{"compound": "CoLa3Sn", "space_group": "Pm-3m", "method": "DFT (PBEsol)", "volume [Å³/atom]": 28}
{"compound": "Rb4HI3", "space_group": "Cmmm", "method": "DFT (PBEsol)", "bulk modulus [GPa]": 11}
{"compound": "GaGeNaSe4", "space_group": "I-4", "method": "DFT (PBEsol)", "elastic Debye temperature [K]": 152.3}
{"compound": "SrO4 (strontium superoxide)", "space_group": "C2/c", "method": "vdW-DF2", "volume [Å³/atom]": 13}
{"compound": "Al3InP3Sb", "space_group": "Pmm2", "system": "biaxially strained by -3% in the (001) plane", "method": "hybrid DFT (HSE06)", "lowest optical phonon at the zone centre (negative if imaginary) [cm⁻¹]": 63.91}
{"compound": "GaY5", "space_group": "P4/mmm", "method": "DFT (PBEsol)", "density of states within about 0.2 eV of the Fermi level [states/eV per atom]": 1.299, "shear modulus (Hill average) [GPa]": 26.81, "Young's modulus (Hill average) [GPa]": 67.45, "elastic constant C11 [GPa]": 81.45, "elastic constant C12 [GPa]": 20.60, "elastic constant C13 [GPa]": 37.82}
{"compound": "Mg2C (dimagnesium carbide)", "space_group": "Fm-3m", "system": "biaxially strained by +1.5% in the (110) plane", "method": "DFT (r2SCAN)", "volume [Å³/atom]": 14}
{"compound": "Mg3HgTe4", "space_group": "P-43m", "system": "at 4 GPa", "method": "hybrid DFT (HSE06)", "theoretical band gap [eV]": 2.1}
{"compound": "CuPt-ordered AsGa2Sb", "space_group": "R3m", "system": "biaxially strained by -1.5% in the (0001) plane", "method": "DFT (PBEsol)", "volume [Å³/atom]": 25}
{"compound": "GaO4ScZn", "space_group": "Imma", "method": "DFT (PBEsol)", "bulk modulus [GPa]": 170}
{"compound": "RbNaZn2P2", "space_group": "P4mm", "method": "DFT (r2SCAN)", "density [g/cm³]": 3.653, "mean distance to the nearest neighbour [Å]": 2.707, "lattice constant a [Å]": 4.097, "lattice constant c [Å]": 8.156, "mean distance from the Zn site to its 4 nearest neighbours [Å]": 2.499}
{"compound": "YSbO4", "space_group": "I41/a", "method": "r2SCAN+D3(BJ)", "formation energy [eV/atom]": -2.6}
{"compound": "AsPRh3", "space_group": "I2_12_12_1", "method": "DFT (PBEsol)", "volume [Å³/atom]": 14}
{"compound": "Al3AsPSb", "space_group": "P3m1", "system": "biaxially strained by +0.8% in the (11-20) plane", "method": "M11-L", "theoretical smallest direct gap [eV]": 1.312}
{"compound": "LuNbO8Si2", "space_group": "I-4", "method": "hybrid DFT (HSE06)", "theoretical smallest direct gap [eV]": 4.319}
{"compound": "hexagonal cadmium telluride", "experiment": "CdTe (wurtzite, P63mc): band gap 1.53 eV (nanostructure, micro-photoluminescence)", "method": "B1WC", "theoretical band gap [eV]": 1.5}
{"compound": "Sc2PtGa3", "space_group": "P3m1", "method": "DFT (PBEsol)", "elastic constant C33 [GPa]": 91.47, "elastic constant C44 [GPa]": 61.06, "Poisson's ratio (Hill average)": 0.295, "longitudinal speed of sound in a polycrystal [km/s]": 4.512, "transverse speed of sound in a polycrystal [km/s]": 2.434, "elastic Debye temperature [K]": 312.3}
{"compound": "AlMg2O8Sc3", "space_group": "R-3m", "method": "r2SCAN+D3(BJ)", "remark": "doubtful: it includes the strain energy of another functional's geometry", "formation energy [eV/atom]": -3.5}
{"compound": "Br2Sr2Te", "space_group": "R-3m", "system": "ε_[0001] = +2.25%, uniaxial", "method": "rev-vdW-DF2", "energy relative to the unstrained cell [meV/atom]": 0.843, "uniaxial stress, positive in tension [GPa]": 0.323}
{"compound": "Al3Ga3Mn4Ru2", "space_group": "I4/mmm", "method": "DFT (r2SCAN)", "density of states within about 0.4 eV of the Fermi level [states/eV per atom]": 0.457, "spin polarisation near the Fermi level [%]": -27.43, "highest zone-centre vibration of the computed cell [cm⁻¹]": 342.0, "largest spin moment on one atom [μB]": 3.276}
{"compound": "CSn3", "space_group": "P3m1", "method": "DFT (r2SCAN)", "formation energy [eV/atom]": 0.6}
{"compound": "AuH5Na2", "space_group": "I4mm", "method": "DFT (PBEsol)", "hole mass (harmonic mean over directions) [m_e]": 0.568, "shear modulus (Hill average) [GPa]": 12.66, "Young's modulus (Hill average) [GPa]": 31.54, "elastic constant C11 [GPa]": 36.94, "elastic constant C12 [GPa]": 12.17}
{"compound": "CNNb2Ta2", "space_group": "Imm2", "method": "DFT (r2SCAN)", "remark": "doubtful", "phonon-limited resistivity at 300 K [μΩ cm]": 159}
{"compound": "TaW3Si8", "space_group": "Pmmm", "method": "hybrid DFT (HSE06)", "volume [Å³/atom]": 14}
{"compound": "Ca2O3Sr", "space_group": "P-3m1", "system": "under an applied pressure of 6 GPa", "method": "rigid-ion Morse (force field)", "volume [Å³/atom]": 14}
{"compound": "W2VC2Si", "space_group": "Cm", "method": "HSEsol+SOC", "density of states within about 0.2 eV of the Fermi level [states/eV per atom]": 0.420}
{"compound": "MgNScY2", "space_group": "P4/mmm", "method": "DFT (PBEsol)", "volume [Å³/atom]": 21}
{"compound": "HfIn6Mg2Zr3", "space_group": "I4mm", "system": "under an applied pressure of 3 GPa", "method": "DFT (r2SCAN)", "remark": "without LO-TO splitting", "highest zone-center phonon frequency [cm-1]": 245}
{"compound": "Cl6CsInZn", "space_group": "P312", "method": "PET-OMAD-S (machine-learned potential)", "shear modulus (Hill average) [GPa]": 7.31, "Young's modulus (Hill average) [GPa]": 19.36, "elastic constant C11 [GPa]": 35.51, "elastic constant C12 [GPa]": 16.23, "elastic constant C13 [GPa]": 12.03, "elastic constant C33 [GPa]": 21.56}
{"compound": "Cu2Si2Y", "space_group": "I4/mmm", "method": "DFT (LDA)", "formation energy [eV/atom]": -0.7}
{"compound": "KTaO3", "space_group": "R-3", "method": "DFT (PBEsol)", "remark": "doubtful: two programs disagree under PBEsol", "lowest optical phonon at the zone centre (negative if imaginary) [cm⁻¹]": 94.96}
{"compound": "Cs2SnCl2I2", "space_group": "I4/mmm", "system": "+1.6% biaxial strain in the (100) plane", "experiment": "unstrained Cs2SnCl2I2 (I4/mmm): band gap 2.62 eV", "method": "TASK", "theoretical smallest direct gap [eV]": 2.504}